Simulation summary

formula & space group & case & functional & remark & result & measured \\
\hline
Sn₄S₇Se & Pm, no. 6 & - & PBE & doubtful: it includes the strain energy of another functional's geometry & ΔEf -0.27 eV atom⁻¹ & - \\
Mo₂SeTe₃ & - & 2D slab, -0.5% uniaxial strain along a shortest lattice vector & PBE & - & strain energy 0.287 meV per atom; uniaxial stress (tension positive) -0.433 N/m & - \\
LaLuCO & R3m, no. 160 & -1.5% uniaxial strain along [0001] & r²SCAN & - & atomic volume 16.4 Å³ per atom & - \\
Ta₅Pt₃Si₈ & Pm, no. 6 & - & rev-vdW-DF2 & - & ΔEf -0.33 eV atom⁻¹ & - \\
HfTe₂ (hafnium ditelluride) & - & 2D slab, +2% biaxial strain in its plane & PW91 & - & lowest zone-center optical phonon frequency (negative if imaginary) 80.63 cm^-1 & - \\
hcp hafnium & P6₃/mmc, no. 194 & - & PBEsol & - & unit-cell parameter a 3.156 Å; c 4.993 Å; density 13.76 g cm⁻³; average distance from each atom to its closest neighbor 3.091 Å; shortest Hf nearest-neighbour distance 3.091 Å; maximum first-shell Hf–neighbour separation r_max 3.156 Å & a = 3.197, c = 5.057 Å (alpha, close-packed hexagonal), density = 13.31 g/cm³ (α, hexagonal, 293 K) \\
CdZnSc₄O₈ & F4̄3m, no. 216 & at 20 GPa & PBEsol0 & - & theoretical direct band gap 5.787 eV & - \\
ThGa2 & P6/mmm & +1.5% biaxial strain in the (0001) plane & LDA & - & atomic volume 21.4 Å³ per atom & unstrained ThGa2 (P6/mmm): volume = 22.17 Å³/atom (diffraction) \\
In₂GaP₃ & Imm2, no. 44 & - & PET-MAD-S 1.6 (machine-learned potential) & - & ΔEf -0.41 eV atom⁻¹ & - \\
AlB₂ (aluminum diboride) & P6/mmm, no. 191 & - & LDA & - & bulk elastic modulus 194 GPa & bulk modulus = 170 GPa \\
SbB3O6 & C2 & - & HSE06@PBE & - & theoretical band-gap energy 5.24 eV & - \\
CuInSn & Cm, no. 8 & - & PET-OMat-S (machine-learned potential) & - & ΔEf -0.01 eV atom⁻¹ & - \\
In₂Al₂AsSb₃ & Pmm2, no. 25 & -1.6% biaxial strain in the (100) plane & PBEsol & - & lowest zone-center optical phonon frequency (negative if imaginary) 35.00 cm^-1 & - \\
InAl₃N₄ & Cm, no. 8 & +1.5% uniaxial strain along [010] & r²SCAN & - & atomic volume 11.7 Å³ per atom & - \\
Cd3HgS3Se & Pm & - & PBEsol & - & theoretical band-gap energy 0.36 eV & - \\
CoPtAl₂ & P4/mmm, no. 123 & - & PBE & - & magnetization M 0.19 μ_B/atom & - \\